[revPBE] Pb2ZrTiO6 (P4/mmm, tetragonal): volume = 13.8 Å³ per atom
[PBEsol] Al3P2As (P3m1, trigonal): volume = 21.3 Å³ per atom
[PW91] Y2Ru2GeSi (Pmn21): density of states within about 0.4 eV of the Fermi level = 0.679 states/eV per atom
[r²SCAN] AgPO3 (Fd-3m, cubic): volume = 9.7 Å³ per atom [observed: AgPO3 (P21/c): volume = 13.24 Å³/atom (293 K, diffraction)]
[SevenNet-0 (machine-learned potential)] NiCu2Ti (F-43m): elastic constant C11 = 140.6 GPa, elastic constant C12 = 151.9 GPa, elastic constant C44 = 33.47 GPa
[PBE] Sr2TiNbO6 (P4/mmm), -1% biaxial strain in the (001) plane: strain normal to the (001) plane = 0.585 %
[PBEsol] Pd2Si (Pnnm, orthorhombic): density of states within about 0.4 eV of the Fermi level = 0.431 states/eV per atom
[PBE] Li2CdZnF6 (R3, rhombohedral), (11-20) in-plane biaxial strain of -1.5%: calculated smallest direct gap = 3.964 eV